First-principles data

## Ge$_2$Sn$_5$C (space group Pm)
PET-MAD-S 1.6 (machine-learned potential) results
mean atomic volume: 27 A^3/atom

## Ti$_4$Ta$_3$VC$_8$ (space group C2/m), uniaxial strain ∥ [001]: -1.2%
DFT (r2SCAN) results
mean atomic volume: 10 A^3/atom

## MnFeGe2 (space group P21)
DFT (r2SCAN) results
density of states N(E) averaged over approximately E$_F$ ± 0.2 eV: 0.508 states/eV per atom
degree of spin polarisation around E$_F$: -6.70 %
largest atomic spin magnetic moment: 2.711 μ_B

## B6P (space group R-3m)
revPBE+D3(BJ) results
calculated E$_g$: 2.5 eV
measured: band gap 3.3 eV (boron carbide type, 300 K, indirect, E perpendicular to c, optical absorption)

## TiSnS$_4$, nanosheet
DFT (r2SCAN) results
conduction band minimum below the vacuum level: 6.4 eV

## La4Ni3O8 (space group I4/mmm), -1% biaxial strain in the (100) plane
DFT (PBE) results
remark: doubtful
density of states N(E) averaged over approximately E$_F$ ± 0.4 eV: 0.243 states/eV per atom
degree of spin polarisation around E$_F$: -36.31 %
largest atomic spin magnetic moment: 0.604 μ_B

## ordered SnS$_{1.5}$Se$_{0.5}$ (space group P3m1), pressure: 1.5 GPa
MS2 results
remark: doubtful
density of states N(E) averaged over approximately E$_F$ ± 0.2 eV: 0.115 states/eV per atom

## ordered Ga$_{0.5}$Al$_{0.5}$P$_{0.5}$Sb$_{0.5}$ (space group Pmm2)
PET-OMAD-S (machine-learned potential) results
mean atomic volume: 24 A^3/atom

## ordered ZnS$_{0.75}$Se$_{0.25}$ (space group R$\bar{3}$m), pressure: 1.5 GPa
DFT (PBE) results
mean atomic volume: 17 A^3/atom

## Zr$_2$NS (space group R$\bar{3}$m)
DFT (PBE) results
density of states N(E) averaged over approximately E$_F$ ± 0.2 eV: 0.387 states/eV per atom
Fermi velocity averaged over the Fermi surface: 5.673 10⁵ m/s

## La$_2$IrAuSi$_2$ (space group Imm2), uniaxial strain ∥ [100]: +3%
optB88-vdW results
density of states N(E) averaged over approximately E$_F$ ± 0.2 eV: 0.664 states/eV per atom

## CuInS$_2$ (space group P3m1)
PET-MAD-S 1.6 (machine-learned potential) results
softest optical mode frequency at q = 0 (negative if unstable): 37.67 1/cm

## wurtzite GaAs (space group P63mc), +2% biaxial strain in the (10-10) plane
DFT (PBE) results
remark: without LO-TO splitting
maximum zone-center phonon frequency (no LO-TO splitting): 251 1/cm
measured: GaAs (P63mc): highest zone-centre phonon 267 cm⁻¹ (nanostructure, Raman scattering at room temperature)

## CoIn$_2$TiO$_6$ (space group P$\bar{6}$m2)
PET-OMat-S (machine-learned potential) results
Voigt–Reuss–Hill shear modulus: 51.52 GPa
Young's modulus (Voigt–Reuss–Hill average): 138.1 GPa
C11: 226.8 GPa
C12: 142.0 GPa
C13: 100.5 GPa
C33: 179.8 GPa

## InSbSe$_2$Te (space group R3m)
PET-OMAD-S+D3(BJ) (machine-learned potential) results
remark: without LO-TO splitting
maximum zone-center phonon frequency (no LO-TO splitting): 197 1/cm

## LaBrCl2 (space group Pm), -3% uniaxial strain along [100]
PBE0@PBE results
calculated minimum direct band gap: 6.928 eV